First-principles data

Calculations on Fe₄B₃ [No. 15] with GGA-PBEsol yield a minimum first-shell coordination distance d_min of B of 1.816 Å and a distance from boron to the furthest atom in its first coordination sphere of 2.344 Å.

With PET-MAD-S 1.6+D3(BJ) (machine-learned potential), we obtain for C₂H₅F₆N₂Bi [No. 14] a bulk modulus B_0 of 15 GPa.

Calculations on Cu₂HgSiS₄ [No. 121] (at a pressure of 4 GPa) with r²SCAN yield an atomic volume of 18.4 A^3/atom.

With GW (G0W0@PBEsol), we obtain for NbIr [No. 123] (-2% strain applied along the [001] axis) a calculated band gap of 0.00 eV. As measured, unstrained NbIr (phase not stated) has a band gap of 0 eV (a metal, no gap).

Calculations on silver orthovanadate [No. 215] with AM05 yield an atomic volume of 15.1 A^3/atom. In experiments on Ag3VO4 (C2/c), the volume is 14.58 Å³/atom (100 K, diffraction).

Calculations on Lu₂ScO₂ [No. 139] with HSE yield a ΔH_f of -2.21 eV per atom.

Calculations on Ag2ZnSiO4 [Pc] (+1.6% biaxial strain in the (001) plane, other dimensions held) with PET-MAD-S 1.6 (machine-learned potential) yield a total energy per atom referenced to zero strain of 4.090 meV/atom and an average in-plane stress (σ_xx + σ_yy)/2 (tensile > 0) of 3.128 GPa.

Calculations on IrSnTe4 [C2/m] (P2/m order with 0% unlike pairs) with PET-MAD-S 1.6 (machine-learned potential) yield a ΔE relative to the C2/m configuration of 39.45 meV/atom.

Calculations on CoNi₅O₈ [No. 216] (biaxial ε_∥ = -2%, (111) plane) with HSE (remark: doubtful) yield a calculated band gap of 0.00 eV.

With GGA-PBEsol, we obtain for Tl₂RhF₆ [No. 225] (-3% strain along [110], no Poisson relaxation) a density of states N(E) averaged over approximately E_F ± 0.2 eV of 0.756 states/eV per atom, a spin polarization P close to the Fermi level of -85.31 %, a largest atomic spin magnetic moment of 0.510 μB, a total energy per atom referenced to zero strain of 1.347 meV/atom and a uniaxial stress (+ tensile, − compressive) of -1.017 GPa.

With DFT-LDA, we obtain for Fe7TlN2 [P4/mmm] a density of states N(E) averaged over approximately E_F ± 0.2 eV of 0.951 states/eV per atom, a spin polarization P close to the Fermi level of -42.96 % and a largest atomic spin magnetic moment of 2.738 μB.

Calculations on CoPt₅Zn₄ [No. 123] with GGA-PBEsol yield a net magnetization of 0.24 μ_B/atom.

With r²SCAN, we obtain for scheelite lutetium niobate a reciprocal of the direction-averaged inverse hole effective mass of 2.052 mₑ.

Calculations on Li₂Ti₇Nb₆O₃₀ [No. 143] (-4.5% strain along [11̄00], no Poisson relaxation) with HSE (remark: doubtful) yield an electron band mass of 2.86 mₑ.

Calculations on Au₃Cd [No. 139] (+1% strain applied along the [110] axis) with PET-OMat-S (machine-learned potential) yield an atomic volume of 18.6 A^3/atom. As measured, unstrained Au3Cd (P4/mmm) has a volume of 17.46 Å³/atom (diffraction).

Calculations on NiPt₃Si₈ [No. 221] (biaxial ε_∥ = +2.4%, (110) plane) with r²SCAN yield a spectral reflectance at 589 nm of 40.12 %, an optical constant n at 193 nm of 2.084 and an imaginary part of the refractive index at 193 nm of 2.159.

Calculations on Cd₂Zn₂Hg₂S₃Se₃ [No. 1] (P1 ordering, 56% unlike pairs) with GGA-PBEsol yield an atomic volume of 24.7 A^3/atom.

Calculations on HfZr₄Zn [No. 123] (biaxial ε_∥ = -1.5%, (100) plane) with r²SCAN yield a density of states N(E) averaged over approximately E_F ± 0.2 eV of 1.200 states/eV per atom, a total energy per atom referenced to zero strain of 4.352 meV/atom and an average in-plane stress (σ_xx + σ_yy)/2 (tensile > 0) of -2.298 GPa.

Calculations on Pt₆Pd₅Si [No. 65] with PET-OMat-S (machine-learned potential) yield a ΔH_f of -0.16 eV per atom.

Calculations on RbCdInCl₆ [No. 149] with r²SCAN yield an atomic volume of 31.5 A^3/atom.

With r²SCAN, we obtain for TiW2CrN4 [P3m1] (-2.4% biaxial strain in the (0001) plane) a lattice constant a of 2.770 Å, a cell parameter along the c axis of 22.30 Å, a calculated density of 11.73 g cm⁻³, a mean NN distance of 2.102 Å, a minimum first-shell coordination distance d_min of Cr of 2.006 Å and a distance from chromium to the furthest atom in its first coordination sphere of 2.095 Å.

With r²SCAN, we obtain for MgCd₅S₆ [No. 21] a ΔH_f of -0.94 eV per atom.

Calculations on nickel pyrovanadate [No. 15] with SOGGA (remark: not the ground state) yield a largest atomic spin magnetic moment of 1.508 μB.

With optB86b-vdW, we obtain for SiN₂ [No. 205] (biaxial ε_∥ = -2.4%, (001) plane) an electron band mass of 0.72 mₑ.